Ag3Al4Cu3La2 (space group Amm2, orthorhombic)
functional: PBEsol
D(E) averaged from about 0.4 eV below to about 0.4 eV above E_F: 0.457 states/eV per atom

CoPdSi4 (space group I4_1/amd, tetragonal)
functional: PW91
D(E) averaged from about 0.4 eV below to about 0.4 eV above E_F: 0.215 states/eV per atom

Na2PtO2 (space group Immm)
functional: PBEsol
cell volume per atom: 13.6 Å3/atom
experiment: volume = 13.71 Å³/atom (diffraction)

AlB2-type B2Sc, under uniaxial strain of +2% in the [11-20] direction, other dimensions fixed
functional: SevenNet-l3i5 (machine-learned potential)
strain-induced change in total energy: 4.665 meV/atom
uniaxial stress σ (positive in tension): 7.327 GPa

N6Sc5Y (space group C2/m, monoclinic)
functional: PBE
heat of formation: -1.85 eV/atom

BaO6SrTi2 (space group P4/mmm, tetragonal)
functional: LDA+U
cell volume per atom: 12.1 Å3/atom

Al2O3 (space group R3m, rhombohedral), biaxially strained by +0.75% in the (0001) plane
functional: PBEsol
minimum optical phonon frequency ω_min at the Γ point (imaginary modes negative): 222.8 cm⁻¹

CoFeMn2 (space group F-43m, cubic)
functional: PBE
net magnetic moment μ: 1.71 μB/atom

Cd2O6SiSn (space group R3, rhombohedral), biaxially strained by -2.4% in the (10-10) plane
functional: PET-OMat-S (machine-learned potential)
strain-induced change in total energy: 10.30 meV/atom
average in-plane stress (σ_xx + σ_yy)/2 (tensile > 0): -5.769 GPa

CZr (space group Fm-3m, cubic), fixed TaC cell
functional: PBE
D(E) averaged from about 0.2 eV below to about 0.2 eV above E_F: 0.133 states/eV per atom

CdHgS4Zn2 (space group P3m1, trigonal), biaxially strained by +1% in the (0001) plane
functional: HSE06@PBE
calculated lowest direct bandgap: 1.627 eV

HfNbO8Ti2 (space group Cm, monoclinic)
functional: SevenNet-l3i5 (machine-learned potential)
VRH shear modulus G: 48.22 GPa
Hill-averaged Young's modulus: 132.0 GPa

rock salt INa, biaxially strained by +1.6% in the (110) plane
functional: PBEsol
calculated lowest direct bandgap: 3.486 eV
experiment: unstrained INa (Fm-3m): band gap = 6.0 eV

N2NbTa (space group C2, monoclinic)
functional: PET-MAD-S 1.6 (machine-learned potential)
minimum optical phonon frequency ω_min at the Γ point (imaginary modes negative): 155.1 cm⁻¹

beta-N4Sn3 (space group P6_3/m, hexagonal), biaxially strained by +1% in the (11-20) plane
functional: PBE
c lattice constant: 3.506 Å
D_calc: 5.653 g/cm^3
average distance from each atom to its closest neighbor: 2.057 Å
distance from tin to the closest atom in its first coordination shell: 2.049 Å
largest Sn–ligand distance in the first coordination shell: 2.083 Å
strain along the (11-20) plane normal: -1.186 %
experiment: unstrained N4Sn3 (γ, spinel, Fd-3m): density = 7.42 g/cm³

Ba4ZrTiSn2O12 (space group I4/mmm), +2% biaxial strain in the (100) plane
functional: r2SCANh
calculated VBM–CBM gap: 3.26 eV

Al2InGa3As6 (space group P31m), +0.8% biaxial strain in the (0001) plane
functional: GFN1-xTB (tight binding)
strain-induced change in total energy: 1.214 meV/atom
average in-plane stress (σ_xx + σ_yy)/2 (tensile > 0): 0.972 GPa

C4Hf2SiW (space group P3m1, trigonal), under 2 GPa
functional: WC
D(E) averaged from about 0.2 eV below to about 0.2 eV above E_F: 0.409 states/eV per atom

SnSi5 (space group P3m1), -1.2% biaxial strain in the (0001) plane
functional: LDA
minimum optical phonon frequency ω_min at the Γ point (imaginary modes negative): 68.99 cm⁻¹

Nb, under 12 GPa
functional: revTPSS
D(E) averaged from about 0.2 eV below to about 0.2 eV above E_F: 1.407 states/eV per atom
mean Fermi speed: 5.996 10⁵ m/s
direction-averaged ω_p: 9.842 eV
(ρλ)_avg over directions: 3.702 10⁻¹⁶ Ω m²
experiment: Nb (Im-3m) at ambient pressure: plasma energy = 7.21 eV (from infrared Drude fit, optical), product of resistivity and mean free path = 3.72 10⁻¹⁶ Ω m² (the material constant of Mayadas et al.)

wurtzite CdO (space group P63mc)
functional: r2SCAN
calculated lowest direct bandgap: 0.161 eV
experiment: CdO (rocksalt, Fm-3m): smallest direct gap = 2.3 eV (optical band gap)

In2SeS, sheet, +2% biaxial strain in its plane
functional: LDA
strain-induced change in total energy: 6.318 meV/atom
avg. in-plane σ_2D (tension > 0): 1.479 N/m

Sn3C (space group P3m1)
functional: LDA
cell volume per atom: 22.8 Å3/atom

AgInTe2 (space group R-3m)
functional: LDA
D(E) averaged from about 0.2 eV below to about 0.2 eV above E_F: 0.549 states/eV per atom
mean Fermi speed: 6.558 10⁵ m/s